First-principles data

## In₃O₄ in C2/c
r2SCAN results
volume per atom: 13.6 Å³/atom

## InSnBSe₅ in P-1
r²SCAN+rVV10 results
volume per atom: 26.5 Å³/atom

## CaMn₆SiO₁₂ in I4₁/acd
r²SCAN+U results
volume per atom: 10.7 Å³/atom
experiment: volume 10.52 Å³/atom (diffraction)

## NiCoSnO₅ in P-1
r²SCAN+U+rVV10 results
volume per atom: 11.5 Å³/atom

## RbW₄O₁₂ in Im-3m
r2SCAN results
volume per atom: 13.3 Å³/atom

## PdGa₂S₄ in Pnnm, no spin
r²SCAN+rVV10 results
volume per atom: 20.9 Å³/atom

## Sc₂GaP in Cmcm
r2SCAN results
volume per atom: 19.5 Å³/atom

## ZrTiGe2N5 in C2/m
r2SCAN results
volume per atom: 11.6 Å³/atom

## Cu2Hg2SnSe5 in C2
r²SCAN+rVV10 results
volume per atom: 25.2 Å³/atom

## VSCl in I4₁md
r²SCAN+rVV10 results
volume per atom: 20.8 Å³/atom

## LaTi₄Pd₂ in Pmmn
r2SCAN results
volume per atom: 19.2 Å³/atom

## HfAlC in P3
r2SCAN results
volume per atom: 13.9 Å³/atom

## Pd3Hg5Te in Ima2
r²SCAN+rVV10 results
volume per atom: 21.4 Å³/atom

## CsCl-type PdAl
r2SCAN results
volume per atom: 14.2 Å³/atom

## La5Cu4AgAl15 in I4, no spin
r2SCAN results
volume per atom: 19.9 Å³/atom

## Au2Ti2O5 in P-1, no spin
r²SCAN+U results
volume per atom: 13.4 Å³/atom